compound; space group; case; method; remark; volume [Å³/atom]; experiment
ZrSeTe; #24; -0.5% uniaxial strain along [010]; PET-OMat-S (machine-learned potential); -; 38.2; -
Mg2CdGe4O7; #160; -; MACE-MPA-0 (machine-learned potential); -; 16.5; -
ordered LiTaSe0.5Te1.5; #156; -; PET-OMat-S+D3(BJ) (machine-learned potential); -; 20.3; -
V4CoNi3Si4; #25; -; SevenNet-0 (machine-learned potential); -; 13.7; -
SrLaFeSnO6; #7; -; HSE; not the ground state; 12.7; -
fcc Ar; #225; at 1.5 GPa; PET-OMat-S+D3(BJ) (machine-learned potential); -; 33.3; -
zeta-V4C3; -; -; MACE-MPA-0 (machine-learned potential); -; 9.8; -
C18H16S2; #14; at 4.5 GPa; r2SCAN+rVV10; -; 8.1; C18H16S2 (P21/c) at ambient pressure: volume 10.58 Å³/atom (300 K, diffraction)
Sc4Pt2PdNi; #166; at 12 GPa; r²SCAN; -; 16.1; -
Zr5Pt4Au; P4/mmm; -; r2SCAN+rVV10; -; 18.1; -
Co3AgAl4; P4/mmm; at 6 GPa; HSE; -; 12.0; -
bcc Sn; #229; -; CHGNet 0.3.0 (machine-learned potential); -; 27.8; Sn (I41/amd): volume 27.06 Å³/atom (298 K, diffraction)
hexagonal Laves phase TaCr2; -; -; HSE; -; 13.5; volume 14.11 Å³/atom (diffraction)
NbPtS2Se2; #6; at 3 GPa; r2SCAN+D3(BJ); -; 19.2; -
ordered AgSn1.5Ge0.5Te3; #12; -; GGA-PBEsol; -; 26.9; -
C4H7I2NS2; #9; -; HSE; -; 18.4; volume 15.58 Å³/atom (293 K, diffraction)
Ba5Ga5Sn; #187; +3.6% biaxial strain in the (0001) plane; HSE; -; 32.5; -
ordered SnS0.4Se0.2Te0.4; #166; -; optPBE-vdW; -; 29.1; -
Sc3Ag2Cu; P-3m1; -; BLYP; -; 19.9; -
Cr2GaC MAX phase; P63/mmc; +2% uniaxial strain along [0001]; r²SCAN; -; 11.0; -
Co7Al; Fm-3m; +1.6% biaxial strain in the (001) plane; r²SCAN; -; 11.2; -
K4CuAgSbBi; #8; +0.5% uniaxial strain along [001]; PET-OMAD-S (machine-learned potential); -; 33.1; -
Zr4N3; #160; -1.6% biaxial strain in the (0001) plane; r²SCAN; -; 13.6; -
Mg2Ga2Te2Se3; P-3m1; -; r2SCAN+rVV10; -; 25.5; -